Computed values

- pyrite FeS$_2$ (Pa$\bar{3}$, #205): PBE+U (remark: in its own antiferromagnetic order) net magnetic moment μ 0.0 μB per atom
- LaCu$_2$ (P6/mmm, #191): DFT-PBEsol a 4.268 Å, unit-cell edge length c 3.768 Å; vs experiment: a = 4.346, c = 3.82 Å (300 K, powder X-ray diffraction)
- K$_2$FeGe$_3$Se$_8$ (P2$_1$, #4): LAK a 7.595 Å, b lattice parameter 12.557 Å, unit-cell edge length c 18.015 Å, lattice angle β 97.69 degrees
- Sr$_2$(VO)$_3$(SeO$_3$)$_5$ (Pnma, #62): RPBE (remark: it relaxed far from the starting structure) spin contribution to the V magnetic moment 0.68 μ_B
- CuSiO$_3$·H$_2$O dioptase: MS2 a 14.610 Å, unit-cell edge length c 7.769 Å; vs experiment: a = 14.61, c = 7.8 Å (dioptase (phenacite type))
- Bi$_{12}$SiO$_{20}$ (I23, #197), structure relaxed at the r²SCAN level: GLLB-SC calculated energy gap 4.6 eV; vs experiment: band gap 3.4 eV (80 K, photocurrent excitation)
- double perovskite Sr$_2$YTaO$_6$: r2SCANh calculated energy gap 5.3 eV; vs experiment: optical gap 4.7 eV (at room temperature, from the onset of optical absorption)
- beta-FeB (Pnma): DFT-r2SCAN E$_{coh}$ 5.67 eV per atom
- L12 FePt3 (Pm-3m): r2SCANh a 3.887 Å; vs experiment: a = 3.88 Å (L1_2)
- stannite Cu$_2$CoSnS$_4$: DFT-r2SCAN formation energy from the elements -0.5 eV per atom
- Cs$_2$HgSn$_3$S$_8$ (P2$_1$2$_1$2$_1$, #19): DFT-PBEsol formation energy from the elements -0.6 eV per atom
- zinc-blende AgI: PBE+D3 formation energy from the elements -0.1 eV per atom; vs experiment: formation enthalpy -14.91 kcal/mol (zinc blende (γ))
- RbBiGeS$_4$ (P2$_1$/c, #14): DFT-r2SCAN calculated energy gap 2.3 eV; vs experiment: RbBiGeS4 (monoclinic): band gap 2.23 eV
- Tl$_4$Ta$_2$S$_{11}$ (P$\bar{1}$, #2): B3LYP a 8.500 Å, b lattice parameter 9.588 Å, unit-cell edge length c 13.831 Å, α 71.79 degrees, lattice angle β 88.62 degrees, angle between the a and b axes 83.82 degrees
- rock-salt LaN: revPBE+D3 calculated energy gap 0.0 eV
- IrSb3 (Im-3): revPBE calculated energy gap 0.0 eV
- K$_2$CrO$_4$ (Pnma, #62): vdW-DF3-opt2 a 7.604 Å, b lattice parameter 5.824 Å, unit-cell edge length c 10.293 Å; vs experiment: a = 7.663, b = 5.922, c = 10.388 Å (diffraction, on the paper's own axes)
- Ca$_2$CuO$_3$ (Immm, #71): DFT-PBEsol bulk modulus B$_0$ 123 GPa
- LuCd$_4$O(BO$_3$)$_3$ (Cm, #8): r2SCANh a 7.901 Å, b lattice parameter 15.684 Å, unit-cell edge length c 3.438 Å, lattice angle β 99.75 degrees
- CuMnO2 (C2/m): B3LYP bulk modulus B$_0$ 105 GPa; vs experiment: bulk modulus 116 GPa (monoclinic distorted delafossite, powder, synchrotron XRD in diamond anvil cell)
- TbN (Fm$\bar{3}$m, #225): PBE+D3 a 4.910 Å; vs experiment: a = 4.933 Å (NaCl type)
- zinc-blende InSb (F$\bar{4}$3m, #216): HSEsol a 6.475 Å; vs experiment: a = 6.47 Å (zinc blende, principal phase of zone-levelled In-Sb-Te ingot, X-ray diffraction)
- IrSe2 (Pnma), on the r2SCAN structure: PBE0 calculated smallest valence-to-conduction band separation at the same k-point 1.65 eV
- Cs$_2$CuCl$_4$ (Pnma, #62): r2SCAN+D3 modulus of elasticity in shear (isotropic) 5.70 GPa, Young's modulus of a randomly oriented polycrystal 15.2 GPa, ν (polycrystalline) 0.337, elastic stiffness c11 27.4 GPa, elastic stiffness c12 7.2 GPa, elastic stiffness c13 12.0 GPa
- Pb$_5$Ge$_3$O$_{11}$ (P3, #143): vdW-DF-cx modulus of elasticity in shear (isotropic) 22.4 GPa, Young's modulus of a randomly oriented polycrystal 56.3 GPa, ν (polycrystalline) 0.256, elastic stiffness c11 65.6 GPa, elastic stiffness c12 24.3 GPa, elastic stiffness c13 18.9 GPa; vs experiment: shear modulus 23.82 GPa (trigonal, single crystal, 298 K, Hill average of single-crystal constants, adiabatic, ultrasonic pulse), Poisson's ratio 0.249 (trigonal, single crystal, 298 K, Hill average of single-crystal constants, adiabatic, ultrasonic pulse), C11 68 GPa (298 K, ultrasonic), C12 25.7 GPa (298 K, ultrasonic), C13 17.9 GPa (298 K, ultrasonic pulse superposition)
- monoclinic ZnWO$_4$: HSE06+D3 a 4.659 Å, b lattice parameter 5.688 Å, unit-cell edge length c 4.887 Å, lattice angle β 90.58 degrees; vs experiment: a = 4.693, b = 5.721, c = 4.928 Å (diffraction, on the paper's own axes)
- layered perovskite Nd$_2$Ti$_2$O$_7$: PBE0 a 7.643 Å, b lattice parameter 5.475 Å, unit-cell edge length c 13.105 Å, lattice angle β 98.45 degrees; vs experiment: a = 7.67, b = 5.46, c = 12.99 Å (on the paper's own axes)
- Rh$_2$VSn (I4/mmm, #139): r2SCAN0 spin contribution to the V magnetic moment 2.04 μ_B
- CuCrO2 (R-3m): rVV10 spin contribution to the Cr magnetic moment 2.32 μ_B; vs experiment: ordered moment 2.8 μB (for Cr, give or take 0.2, the largest moment of an elliptical helix, at 5 K, by neutron diffraction, on a single crystal)
- CaB$_6$ (Pm$\bar{3}$m, #221): r2SCAN0 calculated smallest valence-to-conduction band separation at the same k-point 1.09 eV; vs experiment: band gap 1.0 eV (at X point, approximate, ARPES)
- CaWO4 (I41/a), on the r2SCAN structure: r2SCANh calculated energy gap 5.5 eV
- spinel MgCr$_2$O$_4$: r2SCAN+D3 formation energy from the elements -2.7 eV per atom; vs experiment: formation enthalpy -1771.1 kJ/mol (298 K)